First-principles data

According to DFT (PBEsol), Al4PSbAs2 (I-4) has a mean atomic volume of 23.7 Å³ per atom.

According to DFT (PBE), CdZn7S8 (P3m1) has a mean atomic volume of 20.8 Å³ per atom.

According to DFT (PBEsol), TaNiAl2 (I4/mmm) (at 3 GPa) has a mean atomic volume of 14.2 Å³ per atom.

At the r²SCAN+D3(BJ) level, rhombohedral PtTe (R-3m, No. 166) (-3.6% biaxial strain in the (10-10) plane) shows a mean atomic volume of 21.9 Å³ per atom. Experiment gives unstrained PtTe (R-3m) a volume of 22.65 Å³/atom (diffraction).

At the PBE+D3(BJ) level, triclinic SnSeS (P1, No. 1) (+0.5% biaxial strain in the (001) plane) shows a mean atomic volume of 24.2 Å³ per atom.

According to DFT-LDA, trigonal ordered SnSSe0.5Te0.5 (P3m1, No. 156) (+1% biaxial strain in the (0001) plane) has a mean atomic volume of 25.0 Å³ per atom.

At the RPBE level, rhombohedral CuIr (R-3m, No. 166) (started as C2/m) shows a mean atomic volume of 13.7 Å³ per atom.

According to DFT (PBE), MoNi (P-6m2) has a mean atomic volume of 13.4 Å³ per atom.

According to DFT (r2SCAN), hexagonal GeTiO4 (P6_3mc, No. 186) has a mean atomic volume of 22.5 Å³ per atom.

According to DFT (r2SCAN), cubic BiNiGd (F-43m, No. 216) has a mean atomic volume of 22.8 Å³ per atom.

According to DFT (PBEsol), tetragonal ordered Ba0.5Sr0.25Ca0.25TiO3 (I4/mmm, No. 139) (-1% biaxial strain in the (110) plane) has a mean atomic volume of 12.0 Å³ per atom.

At the DFT-LDA level, orthorhombic Sn2Cu3Ag3 (Pmm2, No. 25) shows a mean atomic volume of 15.8 Å³ per atom.